Simulation summary

Q: What does GGA-PBEsol give for In3Al2N5 [I-4m2]?
A: The volume is 13.3 Å³ per atom.

Task: estimate the HSE result for Al7As2Sb5 [R3m] (-2% uniaxial strain along [11-20]).
Answer: volume 27.2 Å³ per atom

Task: estimate the DFT-LDA result for the W-Pd compound WPd4 [I4/mmm].
Answer: volume 14.4 Å³ per atom

Task: estimate the r²SCAN result for V2O5 (vanadium pentoxide) [P-1].
Answer: volume 13.0 Å³ per atom
Measurements on V2O5 (Pmmn) find a volume of 12.80 Å³/atom (292 K, diffraction).